Simulation summary

| formula | symmetry | system | experiment | theory | V/N [Å^3/atom] |
|---|---|---|---|---|---|
| SnSSe | P63mc, #186 | +2% biaxial strain in the (0001) plane | - | PET-OMat-S+D3(BJ) (machine-learned potential) | 24.7 |
| Hg3Zn4S5Se2 | R3m, #160 | - | - | r²SCAN | 23.1 |
| PdNi2In | P4/mmm, #123 | +1% biaxial strain in the (001) plane | - | CHGNet 0.3.0 (machine-learned potential) | 14.4 |
| Co4Cu5Ni | P2/m, #10 | -0.8% uniaxial strain along [100] | - | PET-OMat-S (machine-learned potential) | 11.3 |
| thiourea (CH4N2S) phase VI | Pnma, #62 | at 3 GPa | - | HSE06+D3 | 9.1 |
| La4HF3Cl8 | Imm2, #44 | at 1 GPa | - | rVV10 | 22.9 |
| In6WO12 | R-3, #148 | +1.6% biaxial strain in the (10-10) plane | unstrained In6WO12 (R-3): volume 12.19 Å³/atom (diffraction) | MACE-MPA-0 (machine-learned potential) | 13.1 |
| RbKBrI | P4/mmm | +1.6% biaxial strain in the (110) plane | - | PET-OMat-S+D3(BJ) (machine-learned potential) | 43.7 |
| Mn2Ga5 | P4/mbm | -3% biaxial strain in the (001) plane | unstrained Mn2Ga5 (P4/mbm): volume 15.19 Å³/atom (293 K, diffraction) | r²SCAN | 14.2 |
| ordered Sr0.5Ca0.5P2 | C2, #5 | at 3 GPa | - | r²SCAN | 21.1 |
| Pb4SSeTe2 | Fmmm | - | - | PET-OMAD-S (machine-learned potential) | 30.2 |
| Au2Ni2In2BiSb | Pm, #6 | - | - | PET-OMat-S (machine-learned potential) | 21.2 |
| AlB2N3 | Cm, #8 | at 4.5 GPa | - | rev-vdW-DF2 | 8.7 |
| CGe8Si3 | P3m1, #156 | - | - | GGA-PBEsol | 20.1 |
| NaAs3O4I2 | Amm2 | at 8 GPa | - | r²SCAN | 15.6 |
| TiPdGe | Pnma, #62 | - | TiPdGe (P-62m): volume 15.52 Å³/atom (293 K, diffraction) | SevenNet-0 (machine-learned potential) | 15.8 |
| CF2OS | P21/c, #14 | -2.25% biaxial strain in the (010) plane | - | r2SCAN+rVV10 | 14.3 |
| Cs2RbScF6 | Fm-3m, #225 | - | - | BLYP | 21.5 |
| Ti3VMo4Pd4 | I4mm, #107 | - | - | GGA-PBEsol | 14.9 |
| YPdAl5 | P4/mmm, #123 | - | - | GGA-PBEsol | 18.0 |
| Sr2TiRuO6 | Fm-3m, #225 | - | - | LAK | 12.4 |
| H4SnNCl3 | R3, #146 | - | - | GGA-PBEsol | 18.5 |
| ordered Zr0.5Ti0.5Te2 | P2/m, #10 | - | - | rev-vdW-DF2 | 28.1 |
| CsCl-type PdAl | - | -0.5% uniaxial strain along [111] | - | rev-vdW-DF2 | 14.3 |